Calculated properties

SiO2 in P21; DFT-PBEsol (remark: doubtful: it relaxed to a cell whose proportions differ from the given one's by over 8%); cell volume per atom: 15.2 Å³/atom [experimental value: SiO2 (P3221): volume 12.58 Å³/atom (298 K, diffraction)]
InPd₂As (100) in Pmn2₁, no. 31, 7.1 Å film; DFT (LDA); mean nearest-neighbor separation: 2.493 angstrom; slab thickness d between the centres of the outermost atoms: 5.517 angstrom; shortest nearest-neighbor distance: 2.410 angstrom
NbTaC in P3m1, no. 156, neutral niobium vacancy (VNb), 27-atom cell; DFT-PBEsol; density of states N(E) averaged over approximately EF ± 0.4 eV: 0.491 states/eV per atom
GeSi₂O₆ in C2, no. 5; DFT-PBEsol; theoretical width of the largest electronic gap close to EF: 4.679 eV; theoretical highest occupied to lowest unoccupied eigenvalue gap: 4.679 eV
FeB in Cmcm, (001) surface, 4.4 Å film; DFT-PBEsol; mean nearest-neighbor separation: 1.928 angstrom; slab thickness d between the centres of the outermost atoms: 2.893 angstrom; shortest nearest-neighbor distance: 1.799 angstrom
Nb₂AsP (100) in Imm2, no. 44, 8.4 Å film; PET-OMAD-S (machine-learned potential); surface formation energy: 2.51 J/m²
NiCoO₃ in R3̄, no. 148, neutral lithium at an interstitial site (Liᵢ), 40-atom cell; DFT-PBEsol; density of states N(E) averaged over approximately EF ± 0.4 eV: 0.508 states/eV per atom; spin polarization near the Fermi level: 44.75 %; total spin magnetic moment of the cell: 8.995 μ_B; maximum spin magnetic moment on a single atom: 0.857 μ_B
NiAs-type NiTe, neutral tellurium-on-nickel antisite (TeNi), under +0.5% of biaxial strain in the (0001) plane, 32-atom cell; DFT-PBEsol; density of states N(E) averaged over approximately EF ± 0.4 eV: 0.605 states/eV per atom
NbTaHfC₃ in P3m1, no. 156, neutral carbon vacancy (VC) (next to 3 Hf and 3 Ta), 24-atom cell; DFT (r2SCAN); mean outward displacement of first-shell atoms from the defect site: 0.060 angstrom; maximum displacement of a host atom from its unrelaxed position: 0.077 angstrom
Sn₃Ge₃N₈ in R3̄m, no. 166, neutral nitrogen interstitial (Nᵢ), 28-atom cell, from the pure elements; DFT (LDA) (remark: doubtful: it includes the strain energy of another functional's geometry); defect formation energy: 2.75 eV
Si₃H, 2D sheet; DFT-PBEsol; ionization energy: 4.79 eV
C49-TiSi₂ (001), 5.4 Å film; DFT-PBE; mean nearest-neighbor separation: 2.490 angstrom; slab thickness d between the centres of the outermost atoms: 3.784 angstrom; shortest nearest-neighbor distance: 2.375 angstrom
CaBaSb₄ in Pm, no. 6, substitutional bismuth impurity at the antimony site (BiSb) (site 4 of 4), 1 in 16; DFT-PBEsol; density of states N(E) averaged over approximately EF ± 0.4 eV: 0.295 states/eV per atom
NbMo, (010) film, about 9 Å thick ({110} on the underlying cubic axes); RPBE; electron work function: 4.32 eV
MnFe₂ (001) in I4/mmm, no. 139, 15.9 Å film; DFT-PBEsol (remark: doubtful); magnetic moment per atom: 0.77 μB per atom
Zr₂Te₃Se, 2D sheet; DFT-PBEsol (remark: doubtful); electron work function: 4.93 eV
PdPtF6 in R-3, (11-20) surface, 13.2 Å film; DFT (r2SCAN); ionization energy: 8.32 eV
cubic AlAs (110), 8.1 Å film; DFT-PBEsol (remark: doubtful: it includes the strain energy of another functional's geometry); surface formation energy: 0.78 J/m²
GaInTe₅ (100) in I4̄, no. 82, 15.9 Å film; HSE06@PBE; theoretical Eg (direct): 1.654 eV
TaAlPb₂O₆ in Fm3̄m, no. 225; DFT-PBE; hole conductivity effective mass (directional harmonic mean): 0.445 m0
As₂Se₃, 2D sheet; DFT-PBEsol; E_vac − E_CBM: 3.80 eV
TiZrO₄ (110) in C2/m, no. 12, 7.4 Å film; DFT-PBEsol; E_vac − E_CBM: 3.85 eV
Ga₂In₂As₃N in Fmm2, no. 42; DFT-PBEsol; formation energy: -0.16 eV/atom
YLi₂ in Fd3̄m, no. 227, neutral lithium vacancy (VLi), 24-atom cell; DFT (r2SCAN) (remark: doubtful: the average over energy may be far from the value at the Fermi level itself, and can even change the other way); density of states N(E) averaged over approximately EF ± 0.4 eV: 0.854 states/eV per atom
Ga₃BP₃Sb in P3m1, no. 156, neutral boron vacancy (VB), 32-atom cell; DFT (LDA); density of states N(E) averaged over approximately EF ± 0.4 eV: 0.164 states/eV per atom
SnNbSe₂Te₂ in P2/m, no. 10; PET-OMat-S (machine-learned potential) (remark: doubtful: it includes the strain energy of another functional's geometry); formation energy: -0.37 eV/atom
CdZn2Te3 in Cm, neutral Cd vacancy (site 2 of 2), 36-atom cell; DFT-PBE; theoretical width of the largest electronic gap close to EF: 0.863 eV; theoretical highest occupied to lowest unoccupied eigenvalue gap: 0.000 eV
TiHfO₄ (010) in P2₁/m, no. 11, 3.6 Å film; hybrid DFT (HSE06); theoretical Eg (direct): 5.593 eV
GdFe2Sb2 in I4/mmm; DFT-PBE; a: 3.921 angstrom; lattice parameter c: 13.74 angstrom; D_calc: 8.057 g/cm3; mean nearest-neighbor separation: 2.755 angstrom; shortest nearest-neighbor distance: 2.633 angstrom
Co (111) in Fd3̄m, no. 227, 13.2 Å film; r2SCAN+rVV10; electron work function: 5.07 eV [experimental value: Co (P63/mmc): work function 5 eV (UPS)]
In3GaO6 in R3, Hg substituting for Ga, 1 in 4; DFT (LDA); substitution energy: 5.71 eV
ellisite (Tl3AsS3) in R3m; DFT (r2SCAN); formation energy: -0.40 eV/atom